Computed values

r²SCAN+rVV10 gives Sb4TeSe5 [C2/m, #12] a cell volume per atom of 28.1 Å³/atom.
r2SCAN predicts that the (110) surface of AuAl [P4/nmm] has a surface formation energy of 0.49 J/m2.
r²SCAN+D4 gives TiAsTe4 [Cm, #8] an E_f of -0.39 eV/atom.
r²SCAN+U predicts that Y2MgNiO6 [P21/m, #11] has a mass per unit volume of 5.52 g/cm3 and a decomposition energy (negative if stable) of 47 meV atom⁻¹.
r²SCAN+U predicts that FeVSi2O6 [P21/c, #14] has a G of 60 GPa and a Young's modulus of elasticity of 153 GPa.
r²SCAN+rVV10 gives PbBi2O4 [C2/m, #12] a net spin moment of 0.00 μ_B/atom.
r2SCAN gives CsNi2B2 [Pmm2, #25] a mass per unit volume of 4.59 g/cm3, a decomposition energy (negative if stable) of 276 meV atom⁻¹, an energy of cohesion of 4.40 eV/atom and a DOS(EF) of 0.46 per eV per atom.
r2SCAN gives Zr4CdAl3C5Bi2 [P-6m2, #187] a cell volume per atom of 16.6 Å³/atom.
r2SCAN predicts that LuYAl2O6 [P21/m, #11] has a net spin moment of 0.00 μ_B/atom.
the study of doping limits (r²SCAN+rVV10, against HSE06's band edges) predicts that LiSiSe2 [P2/c, #13] has a p-type Fermi-level pinning energy above the valence-band maximum of 0.93 eV, an n-type Fermi-level pinning position below the conduction band edge of 1.28 eV and a doping limit (lesser of n-type and p-type) of 0.93 eV.
r2SCAN gives MgAs [Pbca, #61] an E_f of -0.57 eV/atom.
r²SCAN+rVV10 predicts that HfCl2 [R3m, #160] has a mass per unit volume of 6.67 g/cm3, a decomposition energy (negative if stable) of 13 meV atom⁻¹ and an energy of cohesion of 4.98 eV/atom.
r²SCAN+rVV10, for its lowest face predicts that Hf10Ta2Be4HgSi8Te4 [C2/m, #12] has an E_surf of 0.18 J/m2 and a workfunction ϕ of 3.86 eV.
HSE06 predicts that Ba2AgTaO5 [Cmcm, #63] has a theoretical lowest direct bandgap of 3.27 eV and a theoretical band gap with SOC of 2.76 eV.
r2SCAN gives a tetragonal Sr2MgWO6(100) slab an ionisation energy of 5.99 eV.
r2SCAN predicts that orthorhombic Ag2SO4 [Fddd, #70] has a bulk modulus B of 69 GPa.
r²SCAN+rVV10 gives Bi12ZnO20 [I23] (remark: with most of the surface rearranged) an average surface energy γ_avg of the Wulff particle of 0.56 J/m2, a Wulff shape flatness of 1, an elongation ratio of the Wulff shape of 1, a sphericity Ψ of the equilibrium particle shape of 0.98 and a 5 nm particle formation energy of -1.220 eV/atom.
r2SCAN gives MgSnF4 [P-1] a mass per unit volume of 4.54 g/cm3, a decomposition energy (negative if stable) of 27 meV atom⁻¹ and an energy of cohesion of 4.51 eV/atom.
r2SCAN predicts that a KThPt4(100) slab [F-43m, #216] has a surface formation energy of 0.85 J/m2.
r²SCAN+rVV10 gives La3CSb [Pm-3m, #221] a net spin moment of 0.00 μ_B/atom.
r2SCAN predicts that NiIn6Hf(BO3)8 [R-3, #148] (remark: the magnetic order is undecided) has a max. atomic moment of 1.71 μB, a net magnetization of 0.06 T and an energy change from FM to the most stable non-FM ordering of 0.0 meV per magnetic atom.
r2SCAN gives Ti4CuGa7Al4 [Immm, #71] an E_f of -0.41 eV/atom.
r2SCAN gives V2O5 [Cc, #9] a cell volume per atom of 13.5 Å³/atom. As measured, V2O5 (Pmmn) has a volume of 12.80 Å³/atom (292 K, diffraction).
r2SCAN predicts that a K2LiGdH6(110) slab [Fm-3m, #225] (remark: may be polar) has a surface formation energy of 0.54 J/m2.
r2SCAN predicts that a Sc2Fe3Co(111) slab [P4332, #212] has a surface formation energy of 2.25 J/m2.
PBEsol, at the ground state's structure predicts that BaMgBeAl2N4 [I4/m] has a predicted Ce³⁺ 5d level position below the host CBM of 0.53 eV.
r²SCAN+rVV10 gives CsCuSiS3 [C2221] an E_f of -0.91 eV/atom.
r2SCAN gives a Re6C2N(313) slab [Cmcm, #63] a surface formation energy of 3.63 J/m2.
r²SCAN+rVV10 gives SbP8 [C2/m] a G of 19 GPa and a Young's modulus of elasticity of 49 GPa.
r2SCAN predicts that Ba2CaO3 [P-3m1, #164] has an E_f of -2.82 eV/atom.
HSE06 predicts that Sr3SnNb8O24 [P-1] has a theoretical band gap with SOC of 3.00 eV.
r²SCANh gives Mg24Zn4CrV3O32 [I4/mmm, #139] (remark: the magnetic order is undecided) a net spin moment of 0.02 μ_B/atom.